Computed values

ordered Sn0.5Ge0.5Te (P21/c) by r2SCAN+rVV10 -> magnetic moment 0.0 μB/atom
Lu4Hf2Ta4SiC8 (P2/m) by DFT (r2SCAN) -> magnetic moment 0.0 μB/atom
CsAc3SbAsTe2 (P2/m) by r2SCAN+rVV10 -> theoretical band gap 0.8 eV
Lu11Y11Ag2O36 (P1) by DFT (r2SCAN) -> formation energy -3.5 eV per atom
W3Mo2N6 (P63/mcm) by DFT (r2SCAN) -> mass per unit volume 11.86 g/cm^3, energy relative to competing phases 93 meV per atom, atomization energy per atom 6.26 eV per atom, electronic density of states at the Fermi level N(E_F) 0.05 per eV per atom
WCo2Be (Fm-3m), (211) slab by DFT (r2SCAN) -> workfunction 4.4 eV
KCuHfTeSe2 (C2/m) by hybrid DFT (HSE06) -> theoretical band gap 0.5 eV
Ba2Sr3NiCu4 (Cmcm), (021) slab by DFT (r2SCAN) -> E_surf 0.4 J/m^2
SrAl2ThO6 (P4/mmm) by DFT (r2SCAN) -> optical dielectric constant calculated with r2SCAN 4.15
Ba2Si5N8 (Pmn21) by DFT (r2SCAN) -> mass per unit volume 4.63 g/cm^3, energy relative to competing phases -18 meV per atom, atomization energy per atom 5.75 eV per atom
CsAgF4 (Cmc21) by DFT (r2SCAN) -> mass per unit volume 4.10 g/cm^3, energy relative to competing phases 36 meV per atom, atomization energy per atom 3.06 eV per atom
Nd6Mg3GeSe14 (P3) by hybrid DFT (HSE06) (remark: 4f levels left out) -> theoretical lowest direct bandgap 2.49 eV
Hf3NbC4 (Pm-3m) by DFT (r2SCAN) -> formation energy -1.0 eV per atom
Pd5Tl3 (C2/c) by DFT (r2SCAN) -> mass per unit volume 12.91 g/cm^3, energy relative to competing phases 12 meV per atom, atomization energy per atom 3.60 eV per atom, electronic density of states at the Fermi level N(E_F) 0.34 per eV per atom
GdAg24InAl6F48 (P1) by hybrid DFT (HSE06) -> theoretical band gap 2.8 eV
CuAl2-type FeSn2 by DFT (r2SCAN) -> magnetic moment 0.0 μB/atom
La12Ta3ReO28 (Pm), (001) slab by DFT (r2SCAN) -> E_surf 1.1 J/m^2
LiZnSnSbO6 (R3) by DD-r2SCANH with spin-orbit coupling -> DD-r2SCANH minimum direct gap minus fundamental gap 0.16 eV
ZrIr2Pt (P4/mmm), (111) slab by DFT (r2SCAN) -> E_surf 2.5 J/m^2
cubic Hf3N4 (I-43d) by r2SCANh -> formation energy -1.8 eV per atom
Ta5GeB2 (I4/mcm), (001) slab by DFT (r2SCAN) -> E_surf 2.7 J/m^2
TaAu4Al (Cmmm) by DFT (r2SCAN) -> volume 17 Å³ per atom
Cu3MoAsSe3 (Cm) by DFT (r2SCAN) -> formation energy -0.3 eV per atom
LiTa3Os4 (R-3m) by DFT (r2SCAN) -> formation energy -0.4 eV per atom
Zr4CuAl7 (P2/m), (100) slab by DFT (r2SCAN) -> E_surf 1.9 J/m^2
TaBe (Cmcm), (010) slab by DFT (r2SCAN) -> E_surf 2.8 J/m^2
SrBe2P2 (I4/mmm) by hybrid DFT (HSE06) -> theoretical lowest direct bandgap 1.49 eV, mass per unit volume 3.33 g/cm^3, energy relative to competing phases -118 meV per atom
LiCoO2 (Fd-3m) by DFT (r2SCAN) -> formation energy -1.8 eV per atom [experiment: LiCoO2 (R-3m): formation enthalpy -679.6 kJ/mol (powder, 300 K)]
YTi5Pt5AuGe6 (Pmm2) by DFT (PBEsol) -> magnetic moment 0.0 μB/atom
MoO3 (P4bm) by r2SCAN+U -> mass per unit volume 4.10 g/cm^3, energy relative to competing phases 34 meV per atom [experiment: MoO3 (Pnma): density 4.696 g/cm³ (299 K)]
UOCl4 (I4/m) by DFT (r2SCAN) -> bulk modulus B 15 GPa
Mg4CrRhV6O16 (R-3m) by DFT (r2SCAN) -> bulk modulus B 178 GPa